Calculated properties

* Ag2CrO4 in I-42m, tetragonal: r2SCAN with spin–orbit coupling r2SCAN gap with the coupling 1.15 eV [measured: Ag2CrO4 (orthorhombic, Pnma): band gap = 1.82 eV (powder, UV-vis diffuse reflectance)]
* Sm3Si2O6Cl5 in C2/m, monoclinic: DFT-r2SCAN hole mass (along b) 4.4 m_e, hole mass (at 3° from c) 4.7 m_e, hole mass (at 3° from the normal to the bc plane) 18 m_e
* PbInCrCl6 in P312: DFT-HSE06 calculated band gap 2.30 eV
* K2NiPd2O6 in C2/m, monoclinic: r2SCAN+U formation energy -1.15 eV per atom